DFT results

HSE03 predicts that the (010) surface of HfGeN2O [Cc] (9.3 Å film) (remark: doubtful: the cells may differ in a second way, such as a distortion that only some of them made, so their differences needn't come from the stated change) has an ionization energy of 4.99 eV.

optB88-vdW gives GeBiSbTe4 [P21/m] (remark: doubtful: it includes the strain energy of another functional's geometry) an energy of formation of -0.15 eV/atom.

GGA-PBEsol predicts that a substitutional Zn impurity at the In site (site 2 of 2) in InGaSb2 [C222] (sublattice concentration 1/9) has a density of states within about 0.4 eV of the Fermi level of 0.420 states/eV per atom.

HSE predicts that Pb substituting for Sn in Na2CdSnBr6 [R3] (1 in 4) has a calculated widest gap near the Fermi level of 2.998 eV and a calculated gap between filled and empty levels of 2.998 eV.

GGA-PBEsol predicts that Zr12In3Ga [P4/mmm] has a density of states within about 0.4 eV of the Fermi level of 0.918 states/eV per atom.

GGA-PBEsol gives a (100)-cut slab of SrTeO4 (around 8 Å in thickness) an ionization energy of 6.53 eV.

r²SCAN gives a neutral As-on-Ga antisite (site 3 of 4) in In2Ga4PAs5 [P3m1] (36-site supercell) a mean outward shift of the defect site's first shell of neighbours of 0.144 Å and a largest shift of a host atom of 0.155 Å.

GGA-PBEsol gives the (100) face of CaPt2GaSi [P4/nmm] (8.3 Å thick film) a calculated band gap of 0.00 eV.

optB86b-vdW predicts that a substitutional Ge impurity at the Si site in Zn2SnSiN4 [Pmn21] (sublattice concentration 1/4) (remark: doubtful: it includes the strain energy of another functional's geometry) has a substitution energy of 2.57 eV.

HISS gives the (11-20) face of PdAuBi6 [R-3] (3.5 Å thick film) (remark: doubtful) a density of states within about 0.2 eV of the Fermi level of 0.444 states/eV per atom.

HSE predicts that CaY2O4 [Fd-3m] has a bulk modulus of 120 GPa.

r²SCAN predicts that Fe8CoPt5Ni2 [C2/m] (middle pair) has a shortest distance between the two Co atoms of 3.680 Å.

MACE-MPA-0 (machine-learned potential) gives the (11-20) surface of Mg2CdZnTe4 [R3m] (9.0 Å film) a surface energy of 0.23 J/m2.

r²SCAN gives Co2NiB [I-4] a calculated band gap of 0.00 eV.

r²SCAN gives Fr2Ag4Cu2TeS3 [Cm] a hole mass (harmonic mean over directions) of 0.682 m_e and an energy of mixing from FrAg2CuTe2 and FrAg2CuS2 in the C2/m structure of 6.019 meV/atom.

r2SCAN+D4+SOC predicts that a substitutional Na impurity at the Sr site in SrZnF5 [C2/c] (sublattice concentration 1/4) (remark: doubtful: the average over energy may be far from the value at the Fermi level itself, and can even change the other way) has a density of states within about 0.4 eV of the Fermi level of 0.643 states/eV per atom.

r²SCAN predicts that a substitutional In impurity at the Mg site in antiperovskite MgCo3C (12.5% In-doped) has a density of states within about 0.4 eV of the Fermi level of 0.838 states/eV per atom, a spin polarisation near the Fermi level of -26.53 %, a net spin moment of the cell of 22.34 μB and a largest spin moment on one atom of 1.057 μB.

GGA-PBEsol gives Zr6Co4AgAu [I4/mmm] an energy of mixing from Zr3Co2Au and Zr3Co2Ag in the P4/mmm structure of -4.418 meV/atom.

MGGAC gives a freestanding sheet of MoTe2 an electron affinity of 4.24 eV.

HSE06+D3(BJ) gives a freestanding sheet of GeSeTe [Pmm2] (layer count 5) (remark: doubtful) a work function of 4.64 eV.

r2SCAN+SOC gives a neutral vacancy on the Sc sublattice in Sc2SbBi [R-3m] (28-site supercell) a density of states within about 0.4 eV of the Fermi level of 0.291 states/eV per atom.

SevenNet-l3i5 (machine-learned potential) gives a neutral vacancy on the Ta sublattice (site 2 of 2) in Ta2WMoN4 [P3m1] (32-atom supercell, referenced to the pure elements) a defect formation energy of 1.33 eV.

r²SCAN predicts that a substitutional Ni impurity at the Co site in ScZrRuCo [F-43m] (sublattice concentration 1/8) has a lattice constant a of 6.408 Å, a mean distance from the doped site to its 8 nearest neighbours of 2.788 Å and a change in volume per atom of 1.720 %.

HSE predicts that I substituting for Te (4-fold site) in V4AgTe8 [I-4m2] (1 in 16) (remark: doubtful: the cell isn't fully relaxed) has a density of states within about 0.4 eV of the Fermi level of 0.317 states/eV per atom, a spin polarisation near the Fermi level of 13.63 %, a net spin moment of the cell of 14.8 μB and a largest spin moment on one atom of 2.189 μB.

GGA-PBEsol gives the (11-20) face of LaPtPdIn [R3m] (6.9 Å thick film) a surface energy of 1.16 J/m2.

HSE gives the (11-20) surface of SnGe4Se4Te [R3m] (4.0 Å film) a calculated smallest direct gap of 1.499 eV.

HSE predicts that Ag4Br3I [I-42m] has a calculated widest gap near the Fermi level of 2.427 eV and a calculated gap between filled and empty levels of 2.427 eV. Measurements on AgBr0.75I0.25 (alloy, Fm-3m) find a band gap of 2.45 eV (4.2 K, analysis of the indirect optical absorption edge).

MACE-MPA-0 (machine-learned potential) gives SrMoF6 [R-3] a shear modulus (Hill average) of 20.42 GPa, a Young's modulus (Hill average) of 53.74 GPa, an elastic constant C11 of 75.78 GPa, an elastic constant C12 of 27.83 GPa, an elastic constant C13 of 42.39 GPa and an elastic constant C33 of 61.38 GPa.

HSE predicts that CsBi2F7 [Cmmm] has a calculated smallest direct gap of 4.891 eV.

PET-OMat-S (machine-learned potential) predicts that a substitutional Sn impurity at the In site in Sc3InGaN5 [R3m] (sublattice concentration 1/4) has a substitution energy of 0.23 eV.

r²SCAN gives a neutral S-on-W antisite (6-fold site) in a sheet of WSTe (36-atom cell) an electron affinity of 4.27 eV.

DFT-LDA gives the (10-11) surface of Ca4S3 [R-3m] (6.8 Å film) a work function of 3.60 eV.